Ni2GaS4 (space group Fd-3m) by MACE-MPA-0 (machine-learned potential) -> bulk modulus 88 GPa
orthorhombic Zn$_5$CdSiO$_8$ (space group Immm, No. 71) by HSE06 -> formation energy -1.6 eV per atom
tetragonal Nb$_5$Si$_3$ (space group I4/mcm, No. 140), under an applied pressure of 8 GPa by MACE-MPA-0 (machine-learned potential) -> volume 16 Å³ per atom [measured: Nb5Si3 (I4/mcm) at ambient pressure: volume 16.03 Å³/atom (diffraction)]
monoclinic Nb$_3$CoBi (space group P2$_1$/m, No. 11) by SG4 -> density of states within about 0.2 eV of the Fermi level 0.757 states/eV per atom
cubic Au$_2$ZnIn$_3$ (space group Pn-3m, No. 224), at the lattice parameters of Au$_2$Al$_3$Zn by PBEsol (remark: doubtful) -> density of states within about 0.4 eV of the Fermi level 0.324 states/eV per atom
Tl3SeO4F (space group I4/mcm) by r²SCAN (remark: doubtful: two programs disagree under PBEsol) -> mean electron effective mass 0.52 electron masses
orthorhombic Fe$_2$Mn$_3$Pt$_2$Ni (space group Amm2, No. 38) by PET-OMat-S (machine-learned potential) (remark: doubtful: it relaxed to a cell whose proportions differ from the given one's by over 8%) -> volume 13 Å³ per atom
rhombohedral Hf$_3$Sn$_2$O$_{10}$ (space group R-3m, No. 166) by PET-OMat-S (machine-learned potential) (remark: without LO-TO splitting) -> highest zone-center phonon frequency 571 cm⁻¹
WP2 (space group Cmc21), +2.25% shear strain between [001] and [100] by PBEsol -> density of states within about 0.2 eV of the Fermi level 0.182 states/eV per atom, energy relative to the unstrained cell 3.753 meV/atom, shear stress 3.673 GPa
β-BeO, (001) biaxial strain, ε = -0.5% by Tersoff (force field) -> lowest optical phonon at the zone centre (negative if imaginary) 178.9 cm⁻¹
BaCaGeS₄ (space group P2₁/m, No. 11) by TASK -> median energy of the optical transitions 7.864 eV
Co2PtIr2Al3 (space group Pmm2) by LDA -> calculated band gap 0.0 eV
ZnCN2 (space group R-3m) by PBEsol (remark: doubtful) -> hole mass (harmonic mean over directions) 0.868 m_e
orthorhombic K$_4$Au$_2$PBi (space group Amm2, No. 38) by HSE06 (remark: doubtful) -> hole mass (harmonic mean over directions) 1.109 m_e
cubic Ag$_7$Ge (space group Fm-3m, No. 225), (001) biaxial strain, ε = +0.5% by LDA -> density of states within about 0.2 eV of the Fermi level 0.285 states/eV per atom
trigonal Pd$_2$AuAgSn$_4$ (space group P-3m1, No. 164) by mBEEF -> formation energy -0.4 eV per atom
ScAlSi2 (space group P-3m1), on the lattice of YAlSi2 by r²SCAN -> density of states within about 0.2 eV of the Fermi level 0.285 states/eV per atom, shear modulus (Hill average) 30.67 GPa, Young's modulus (Hill average) 77.95 GPa, elastic constant C11 123.0 GPa, elastic constant C12 57.94 GPa, elastic constant C13 23.13 GPa
monoclinic Ni$_3$CoSn$_3$ (space group Cm, No. 8) by optPBE-vdW -> calculated band gap 0.0 eV
hexagonal Ti$_3$Sn by PET-OMat-S (machine-learned potential) -> volume 18 Å³ per atom
monoclinic MgSn$_2$I$_6$ (space group C2/m, No. 12) by LDA -> mean electron effective mass 0.40 electron masses
monoclinic Ba$_3$In$_2$As$_2$P$_2$ (space group Cm, No. 8), (001) biaxial strain, ε = +0.75% by evGW@r2SCAN -> calculated smallest direct gap 1.124 eV
tetragonal SrRh$_2$SiGe (space group I4mm, No. 107) by PBEsol -> lowest optical phonon at the zone centre (negative if imaginary) 132.7 cm⁻¹
chalcopyrite MgSiAs$_2$ by optB88-vdW -> calculated band gap 1.3 eV [measured: band gap 1.83 eV]
BaSrSi4 (space group P6/mmm) by PET-OMat-S (machine-learned potential) -> shear modulus (Hill average) 14.35 GPa, Young's modulus (Hill average) 39.44 GPa, elastic constant C11 71.98 GPa, elastic constant C12 66.77 GPa, elastic constant C13 27.28 GPa, elastic constant C33 87.74 GPa
cubic Ni$_2$CoGe (space group F-43m, No. 216) by r²SCAN -> density of states within about 0.2 eV of the Fermi level 1.060 states/eV per atom, mean Fermi velocity 2.002 10⁵ m/s
Zr2Ti4GeAs2 (space group Amm2), +1% biaxial strain in the (001) plane by PBEsol -> energy relative to the unstrained cell 1.615 meV/atom, mean in-plane stress, positive in tension 2.068 GPa
tetragonal ordered In$_{0.8}$Ga$_{0.2}$N (space group I-4, No. 82), (001) biaxial strain, ε = +2.4% by r2SCAN+D4 -> energy relative to the unstrained cell 7.753 meV/atom, mean in-plane stress, positive in tension 3.467 GPa
tetragonal SrAgAsS$_4$ (space group I-4, No. 82) by SevenNet-0 (machine-learned potential) -> formation energy -0.6 eV per atom
trigonal MgCd$_3$SeTe$_3$ (space group P3m1, No. 156) by PBEsol -> lattice constant a 4.510 Å, lattice constant c 14.74 Å, density 5.263 g/cm³, mean distance to the nearest neighbour 2.738 Å
SrNi2Ga2 (space group Fddd) by PBEsol -> volume 18 Å³ per atom
C4H8N2O2Se (space group P-1), at 1.5 GPa by HSE06+D3 -> calculated smallest direct gap 3.376 eV, hole mass (harmonic mean over directions) 2.984 m_e
Fe2TlS3 (space group Cmcm) by PBEsol -> lattice constant a 8.822 Å, lattice constant b 10.20 Å, lattice constant c 5.060 Å, density 6.013 g/cm³, mean distance to the nearest neighbour 2.296 Å [measured: a = 9.083, b = 10.754, c = 5.412 Å (diffraction, on the paper's own axes); Fe2TlS3 (picotpaulite): density 5.23 g/cm³]